Compound	Space group	experimental value	Method	Remark	Result
rock-salt YbSe	No. 225	a = 5.932 Å (NaCl type, 298 K)	HSE06+D3	-	a-axis length 5.832 Å
SrSeO4	P21/c	b = 7.34 Å (single crystal, single-crystal X-ray diffraction, on the paper's own axes)	LAK	-	a-axis length 6.898 Å; b 7.376 Å; unit-cell edge length c 8.690 Å; crystallographic angle β 127.14 degrees
FeB-type ThSi	-	a = 7.88, b = 4.15, c = 5.89 Å (diffraction, on the paper's own axes)	OFR2	-	a-axis length 7.910 Å; b 4.116 Å; unit-cell edge length c 5.861 Å
cerussite (PbCO$_3$)	No. 62	a = 5.19 Å (oP20, on the paper's own axes)	GGA-PBEsol	-	a-axis length 6.086 Å; b 5.159 Å; unit-cell edge length c 8.487 Å
Cr$_2$AlC MAX phase	-	a = 2.86, c = 12.8 Å	HSE06+D3	-	a-axis length 2.831 Å; unit-cell edge length c 12.848 Å
Ba4B11O20F	Cmc21	a = 18.811, b = 10.715, c = 8.603 Å (296 K, diffraction, on the paper's own axes)	PBE0	-	a-axis length 18.885 Å; b 10.767 Å; unit-cell edge length c 8.668 Å
half-Heusler HfPdSn	-	a = 6.299 Å (diffraction)	rVV10	-	a-axis length 6.406 Å
orthorhombic Ba2SiO4	Pnma	a = 7.507, b = 5.811, c = 10.22 Å (powder XRD, on the paper's own axes)	AM05	-	a-axis length 7.478 Å; b 5.784 Å; unit-cell edge length c 10.273 Å
forsterite (Mg2SiO4)	Pnma	a = 10.208, b = 5.985, c = 4.753 Å (295 K, diffraction, on the paper's own axes)	r2SCANh	-	a-axis length 10.157 Å; b 5.959 Å; unit-cell edge length c 4.740 Å
intermetallic YNiAl	No. 189	a = 7.045, c = 3.845 Å (hexagonal ZrNiAl type, 300 K, powder XRD)	DFT-LDA	-	a-axis length 6.878 Å; unit-cell edge length c 3.748 Å
farringtonite Mg$_3$(PO$_4$)$_2$	-	a = 5.07 Å (Weissenberg photographs, on the paper's own axes)	r2SCAN0	-	a-axis length 5.059 Å; b 8.157 Å; unit-cell edge length c 8.794 Å; crystallographic angle β 120.87 degrees
rhombohedral Bi$_2$Se$_3$	-	a = 4.14, c = 28.701 Å (rhombohedral, 300 K, hexagonal setting, powder XRD)	RPBE	it relaxed far from the starting structure	a-axis length 4.233 Å; unit-cell edge length c 36.234 Å
rock-salt PrAs	-	a = 6 Å (NaCl type (B1))	GGA-PBE	-	a-axis length 6.089 Å
erbium silicide ErSi	No. 63	a = 4.19, b = 10.35, c = 3.78 Å (diffraction, on the paper's own axes)	HSE06+D3	-	a-axis length 4.161 Å; b 10.257 Å; unit-cell edge length c 3.722 Å
body-centered cubic Na	-	a = 4.31 Å (bcc)	r2SCAN+D4	-	a-axis length 4.220 Å
Sc5Pb3	P63/mcm	a = 8.467, c = 6.158 Å (diffraction)	LAK	-	a-axis length 8.620 Å; unit-cell edge length c 6.263 Å